DFT results

[vdW-DF-cx] HfMoN2 (P-6m2, no. 187) (remark: without LO-TO splitting): top zone-centre optical mode = 562 cm-1
[r2SCAN] rock-salt HfC (Fm-3m) (remark: without LO-TO splitting): top zone-centre optical mode = 419 cm-1
[PET-OMat-S (machine-learned potential)] MnCr2TiO6 (R3) (remark: without LO-TO splitting): top zone-centre optical mode = 690 cm-1
[MACE-MPA-0+D3(BJ) (machine-learned potential)] Cd4HgS5 (Cm, no. 8) (remark: without LO-TO splitting): top zone-centre optical mode = 284 cm-1
[PBE] SnSiO4 (Cmmm, no. 65), +0.5% uniaxial strain along [001] (remark: without LO-TO splitting): top zone-centre optical mode = 800 cm-1
[PET-OMAD-S (machine-learned potential)] YTlBr4 (Cmmm, no. 65) (remark: without LO-TO splitting): top zone-centre optical mode = 196 cm-1
[LDA] In5TlBi6 (P-4m2, no. 115) (remark: without LO-TO splitting): top zone-centre optical mode = 122 cm-1
[PET-OMat-S (machine-learned potential)] CsYCr2O6 (P4/mmm) (remark: without LO-TO splitting): top zone-centre optical mode = 556 cm-1
[r2SCAN] hafnium disulfide (P21/c, no. 14) (remark: without LO-TO splitting): top zone-centre optical mode = 405 cm-1 [measured: HfS2 (1T, P-3m1): highest zone-centre phonon 337.4 cm⁻¹ (single crystal, 300 K, Raman scattering)]
[PET-OMat-S (machine-learned potential)] Cd6S3Se2Te (Cm, no. 8) (remark: without LO-TO splitting): top zone-centre optical mode = 268 cm-1
[PET-OMat-S (machine-learned potential)] hexagonal close-packed lanthanum (remark: without LO-TO splitting): top zone-centre optical mode = 40 cm-1
[PET-MAD-S 1.6 (machine-learned potential)] CuAu-I ordered InGaAs2, at 4.5 GPa (remark: without LO-TO splitting): top zone-centre optical mode = 258 cm-1
[PET-OMat-S (machine-learned potential)] In4AlSb5 (R3m, no. 160) (remark: without LO-TO splitting): top zone-centre optical mode = 294 cm-1
[LDA] InScZnO4 (R3m, no. 160) (remark: without LO-TO splitting): top zone-centre optical mode = 643 cm-1
[PET-OMat-S (machine-learned potential)] HfVCN (R3m, no. 160) (remark: without LO-TO splitting): top zone-centre optical mode = 659 cm-1
[MACE-MPA-0 (machine-learned potential)] LaScB2Se6 (R-3, no. 148) (remark: without LO-TO splitting): top zone-centre optical mode = 628 cm-1
[r2SCAN] Zr2Cd (I4/mmm) (remark: without LO-TO splitting): top zone-centre optical mode = 178 cm-1
[LDA] B2NAs (P-6m2, no. 187) (remark: without LO-TO splitting): top zone-centre optical mode = 1221 cm-1
[PBEsol] BeCo (Pm-3m) (remark: without LO-TO splitting): top zone-centre optical mode = 543 cm-1
[r2SCAN] YScN2 (P4/mmm, no. 123) (remark: without LO-TO splitting): top zone-centre optical mode = 538 cm-1
[PET-MAD-S 1.6 (machine-learned potential)] TiNbAlC (P-6m2, no. 187) (remark: without LO-TO splitting): top zone-centre optical mode = 651 cm-1
[PET-MAD-S 1.6+D3(BJ) (machine-learned potential)] Y2Se2Te (I-4m2, no. 119) (remark: without LO-TO splitting): top zone-centre optical mode = 225 cm-1
[MACE-MPA-0 (machine-learned potential)] GaAlAsSb (Pmm2, no. 25) (remark: without LO-TO splitting): top zone-centre optical mode = 307 cm-1
[vdW-DF2] rock-salt SnP (Fm-3m), -4.5% uniaxial strain along [001] (remark: without LO-TO splitting): top zone-centre optical mode = 157 cm-1